## CdSiP$_2$ chalcopyrite
revPBE results
remark: the highest of several in any direction
zone-center LO phonon frequency: 475 cm^-1

## diamond-cubic Ge
BEEF-vdW results
longitudinal sound velocity: 4.80 km s⁻¹
shear sound velocity: 2.98 km s⁻¹
Debye temperature θ$_D$: 335 K
experimental value: longitudinal speed of sound = 5.18 km/s (293 K), transverse speed of sound = 3.2 km/s (cubic), Debye temperature = 374 K (compiled low-temperature limit)

## β-UO3 in P21
revPBE results
remark: it relaxed far from the starting structure
cell volume per atom: 17.7 A^3/atom
experimental value: UO3 (Pm-3m): volume = 17.82 Å³/atom (diffraction)

## ilmenite NiTiO$_3$ in R$\bar{3}$
GGA-PBEsol results
remark: of the electrons alone, at long wavelengths
refractive index: 3.16
birefringence Δn: 0.0526

## Cd$_2$SiO$_4$ in Fddd
PBE+D3 results
stiffness matrix element C33: 263 GPa
stiffness matrix element C44: 21.7 GPa
stiffness matrix element C66: 38.6 GPa

## skutterudite CoAs$_3$
LAK results
G (polycrystalline average): 91.7 GPa
isotropic modulus of elasticity E: 212 GPa
isotropic Poisson ratio ν: 0.155
stiffness matrix element C11: 235 GPa
stiffness matrix element C12: 35.9 GPa
stiffness matrix element C13: 35.9 GPa

## Fe$_4$O$_5$ in Cmcm
AM05 results
remark: in its own antiferromagnetic order
magnetization M: 0.00 μB per atom

## full-Heusler Rh$_2$MnGe
r²SCAN results
magnetization M: 1.25 μB per atom
experimental value: net moment = 1.16 μB/atom

## cubic double perovskite Ba$_2$ZnWO$_6$
PBE0 results
ε(0): 35.6
experimental value: static permittivity = 28.1 (ceramic, at 8 GHz, sintered at 1340 C)

## double perovskite Ba$_2$MgWO$_6$ in Fm$\bar{3}$m
revPBE+D3 results
remark: the highest of several
zone-center LO phonon frequency: 693 cm^-1

## CeTe$_3$ in Cmcm
r2SCAN+rVV10 results
cell volume per atom: 31.5 A^3/atom
experimental value: CeTe3 (Ama2): volume = 31.13 Å³/atom (diffraction)

## wurtzite InN in P63mc
B3LYP results
stiffness matrix element C33: 228 GPa
stiffness matrix element C44: 55.5 GPa
stiffness matrix element C66: 62.9 GPa
experimental value: InN (P63mc): C33 = 265 GPa (film, grazing-incidence inelastic x-ray scattering), C44 = 55 GPa (film, grazing-incidence inelastic x-ray scattering), C66 = 58 GPa (film, grazing-incidence inelastic x-ray scattering)

## rock-salt SrSe
rev-vdW-DF2 results
remark: without LO-TO splitting
top zone-centre optical mode: 137 cm^-1
experimental value: zone-centre TO phonon = 141 cm⁻¹

## Na$_3$VB$_6$O$_{13}$ in P2$_1$2$_1$2$_1$, at the r2SCAN geometry
LC-ωPBE results
calculated bandgap: 10.91 eV

## Ti3GeC2 in P63/mmc
AM05 results
remark: the same as without the splitting, since it is a metal in AM05
top Γ-point phonon frequency ν$_{max}$ with the long-range dipole-dipole (LO-TO) correction: 681 cm^-1

## LaPt in Cmcm
PBE+D3 results
ΔH$_f$: -1.10 eV/atom
experimental value: formation enthalpy = -199 kJ/mol (298 K, high temperature calorimetry)

## colquiriite-type LiSrAlF$_6$
BLYP results
stiffness matrix element C33: 94.0 GPa
stiffness matrix element C44: 38.9 GPa
stiffness matrix element C66: 29.8 GPa

## rock-salt PbSe
r2SCAN+D3 results
ΔH$_f$: -0.68 eV/atom
experimental value: formation enthalpy = -102.9 kJ/mol (298 K)

## B1 BaTe
r²SCAN results
cell length a: 7.065 Å
experimental value: a = 6.99 Å (rock-salt, 298 K)

## HgSO$_4$ in Pmn2$_1$
GGA-PBEsol results
cell length a: 6.565 Å
b-axis length: 4.821 Å
c-axis length: 4.870 Å
experimental value: a = 6.581, b = 4.785, c = 4.821 Å (diffraction, on the paper's own axes)

## zinc-blende MnS
AM05 results
local spin moment on Mn: 3.67 Bohr magnetons
experimental value: ordered moment = 5 μB (β, for Mn, 4.7 K)

## AlOCl in Pmmn
r2SCAN+D3 results
calculated bandgap: 6.73 eV

## TbScO3 in Pnma, on the r2SCAN structure
DD-RSH-CAM results
remark: 4f levels left out
calculated minimum vertical gap between the valence and conduction bands: 7.81 eV
experimental value: TbScO3 (Pnma): band gap = 5.61 eV (film, ellipsometry)

## eitelite Na$_2$Mg(CO$_3$)$_2$
BEEF-vdW results
ΔH$_f$: -1.91 eV/atom